- C8H6O2N2S4 (P-1): r2SCAN+rVV10 linear pressure coefficient of E_g -175 meV/GPa, calculated V(dE_g/dV) 2.32 eV, calculated dE_g^dir/d ln V 2.20 eV, bulk modulus under hydrostatic loading 13.2 GPa
- BaRhSbO₆ (P312, #149): DFT-r2SCAN linear pressure coefficient of E_g 0.8 meV/GPa, calculated V(dE_g/dV) -0.07 eV, calculated dE_g^dir/d ln V -0.78 eV, logarithmic derivative of the magnetic moment with respect to volume 0.12, bulk modulus under hydrostatic loading 86.5 GPa
- C₁₄H₂₂CoN₄O₁₀ (P-1, #2): r2SCAN+rVV10 linear pressure coefficient of E_g -21.6 meV/GPa, calculated V(dE_g/dV) 0.36 eV, calculated dE_g^dir/d ln V 0.32 eV, logarithmic derivative of the magnetic moment with respect to volume -0.02, bulk modulus under hydrostatic loading 16.8 GPa
- BaAgSeF (P4/nmm, #129): DFT-r2SCAN linear pressure coefficient of E_g 51.5 meV/GPa, calculated V(dE_g/dV) -2.68 eV, calculated dE_g^dir/d ln V -2.68 eV, bulk modulus under hydrostatic loading 52.0 GPa
- C14H12ClNO (Pc): r2SCAN+rVV10 linear pressure coefficient of E_g -66.9 meV/GPa, calculated V(dE_g/dV) 0.80 eV, calculated dE_g^dir/d ln V 0.53 eV, bulk modulus under hydrostatic loading 11.9 GPa
- CaTiO(PO₄) (C2/c, #15): r2SCAN+U linear pressure coefficient of E_g -5.6 meV/GPa, calculated V(dE_g/dV) 0.62 eV, calculated dE_g^dir/d ln V 0.62 eV, logarithmic derivative of the magnetic moment with respect to volume 0.07, bulk modulus under hydrostatic loading 111 GPa
- Cs₂KTlF₆ (Fm-3m, #225): DFT-r2SCAN linear pressure coefficient of E_g 55.8 meV/GPa, calculated V(dE_g/dV) -1.98 eV, calculated dE_g^dir/d ln V -3.05 eV, bulk modulus under hydrostatic loading 35.4 GPa
- CoMnCr4S8 (F-43m): DFT-r2SCAN linear pressure coefficient of E_g -17.3 meV/GPa, calculated V(dE_g/dV) 1.57 eV, calculated dE_g^dir/d ln V 2.54 eV, logarithmic derivative of the magnetic moment with respect to volume 0.38, bulk modulus under hydrostatic loading 90.7 GPa
- Ge₄As₂Te₇ (R-3m, #166): r2SCAN+rVV10 linear pressure coefficient of E_g -55.2 meV/GPa, calculated V(dE_g/dV) 2.16 eV, calculated dE_g^dir/d ln V 4.74 eV, bulk modulus under hydrostatic loading 39.2 GPa
- Ca₄SiP₄ (P4₂/nmc, #137): DFT-r2SCAN linear pressure coefficient of E_g -31.4 meV/GPa, calculated V(dE_g/dV) 1.87 eV, calculated dE_g^dir/d ln V 1.91 eV, bulk modulus under hydrostatic loading 59.5 GPa
- Ag₂HfTe₃ (P2₁/m, #11): r2SCAN+rVV10 linear pressure coefficient of E_g -51.7 meV/GPa, calculated V(dE_g/dV) 1.08 eV, calculated dE_g^dir/d ln V 1.16 eV, bulk modulus under hydrostatic loading 20.9 GPa
- Pr₃WO₆Cl₃ (P6₃/m, #176): DFT-r2SCAN (remark: 4f levels left out) linear pressure coefficient of E_g 12.9 meV/GPa, calculated V(dE_g/dV) -1.36 eV, calculated dE_g^dir/d ln V -1.44 eV, bulk modulus under hydrostatic loading 105 GPa
- SrNi(PO₄)₂ (C2/m, #12): r2SCAN+U linear pressure coefficient of E_g -2.6 meV/GPa, calculated V(dE_g/dV) 0.20 eV, bulk modulus under hydrostatic loading 76.3 GPa
- La₃Zn₃Ge₂SbO₁₄ (P321, #150): DFT-r2SCAN linear pressure coefficient of E_g 12.5 meV/GPa, calculated V(dE_g/dV) -1.45 eV, calculated dE_g^dir/d ln V -1.03 eV, bulk modulus under hydrostatic loading 117 GPa
- Y₂CrO₆ (C2/c, #15): DFT-r2SCAN linear pressure coefficient of E_g -22.1 meV/GPa, calculated V(dE_g/dV) 2.78 eV, calculated dE_g^dir/d ln V 2.93 eV, bulk modulus under hydrostatic loading 126 GPa
- CuAlP₂S₆ (R3, #146): r2SCAN+rVV10 linear pressure coefficient of E_g 60.1 meV/GPa, calculated V(dE_g/dV) -1.67 eV, calculated dE_g^dir/d ln V -1.49 eV, bulk modulus under hydrostatic loading 27.8 GPa
- Y₄Si₂O₇S₃ (I4₁/amd, #141): DFT-r2SCAN linear pressure coefficient of E_g 3.0 meV/GPa, calculated V(dE_g/dV) -0.38 eV, calculated dE_g^dir/d ln V -0.38 eV, bulk modulus under hydrostatic loading 128 GPa
- Sr₃ScP₃ (Pnma, #62): r2SCAN+rVV10 linear pressure coefficient of E_g -13.0 meV/GPa, calculated V(dE_g/dV) 0.60 eV, calculated dE_g^dir/d ln V 1.27 eV, bulk modulus under hydrostatic loading 45.9 GPa
- Co₂OF₃ (Imma, #74): r2SCAN+U linear pressure coefficient of E_g -23.5 meV/GPa, calculated V(dE_g/dV) 2.96 eV, calculated dE_g^dir/d ln V 3.60 eV, logarithmic derivative of the magnetic moment with respect to volume 0.26, bulk modulus under hydrostatic loading 126 GPa
- In₄SnTe₇ (Pmn2₁, #31): r2SCAN+rVV10 linear pressure coefficient of E_g -187 meV/GPa, calculated V(dE_g/dV) 3.38 eV, calculated dE_g^dir/d ln V 3.38 eV, bulk modulus under hydrostatic loading 18.1 GPa
- β-osmium tetraphosphide: DFT-r2SCAN linear pressure coefficient of E_g 4.6 meV/GPa, calculated V(dE_g/dV) -0.79 eV, bulk modulus under hydrostatic loading 173 GPa
- barium ditelluride (BaTe₂) (C2/c, #15): r2SCAN+rVV10 linear pressure coefficient of E_g -5.0 meV/GPa, calculated V(dE_g/dV) 0.13 eV, calculated dE_g^dir/d ln V 0.48 eV, bulk modulus under hydrostatic loading 26.7 GPa
- In2SiF6 (Fmmm): r2SCAN+rVV10 linear pressure coefficient of E_g -522 meV/GPa, calculated V(dE_g/dV) 9.51 eV, calculated dE_g^dir/d ln V 7.46 eV, bulk modulus under hydrostatic loading 18.2 GPa
- CaZnIrO₅ (C2/c, #15): DFT-r2SCAN linear pressure coefficient of E_g 34.5 meV/GPa, calculated V(dE_g/dV) -2.83 eV, calculated dE_g^dir/d ln V -2.55 eV, logarithmic derivative of the magnetic moment with respect to volume 0.55, bulk modulus under hydrostatic loading 82.0 GPa
- MgScAlO₄ (Imma, #74): DFT-r2SCAN linear pressure coefficient of E_g 17.7 meV/GPa, calculated V(dE_g/dV) -3.32 eV, calculated dE_g^dir/d ln V -3.32 eV, bulk modulus under hydrostatic loading 187 GPa; vs lab value: MgScAlO4 (rhombohedral YbFe2O4-type layered, R-3m): bulk modulus = 143 GPa (300 K, high-pressure synchrotron powder XRD)
- Ba₂PO₃N (Pnma, #62): DFT-r2SCAN linear pressure coefficient of E_g 31.8 meV/GPa, calculated V(dE_g/dV) -2.52 eV, calculated dE_g^dir/d ln V -2.52 eV, bulk modulus under hydrostatic loading 79.2 GPa
- MgBr2 (P-3m1): r2SCAN+rVV10 linear pressure coefficient of E_g -16.7 meV/GPa, calculated V(dE_g/dV) 0.31 eV, calculated dE_g^dir/d ln V 0.31 eV, bulk modulus under hydrostatic loading 18.5 GPa
- CuMgRhF6 (P42nm): DFT-r2SCAN linear pressure coefficient of E_g 11.3 meV/GPa, calculated V(dE_g/dV) -1.19 eV, calculated dE_g^dir/d ln V -1.32 eV, bulk modulus under hydrostatic loading 105 GPa
- Fr2AsOF5 (I4mm): DFT-r2SCAN linear pressure coefficient of E_g 5.6 meV/GPa, calculated V(dE_g/dV) -0.10 eV, calculated dE_g^dir/d ln V -0.43 eV, bulk modulus under hydrostatic loading 17.7 GPa
- Tl₂Co(SO₄)₂·6H₂O Tutton salt: r2SCAN+U linear pressure coefficient of E_g -28.3 meV/GPa, calculated V(dE_g/dV) 0.78 eV, calculated dE_g^dir/d ln V 0.62 eV, logarithmic derivative of the magnetic moment with respect to volume -0.01, bulk modulus under hydrostatic loading 27.7 GPa
- cubic cesium calcium bromide: r2SCAN+rVV10 linear pressure coefficient of E_g 126 meV/GPa, calculated V(dE_g/dV) -3.08 eV, calculated dE_g^dir/d ln V -2.93 eV, bulk modulus under hydrostatic loading 24.4 GPa
- CaB2N2H10 (C2): r2SCAN+rVV10 linear pressure coefficient of E_g -31.7 meV/GPa, calculated V(dE_g/dV) 0.67 eV, calculated dE_g^dir/d ln V -0.48 eV, bulk modulus under hydrostatic loading 21.3 GPa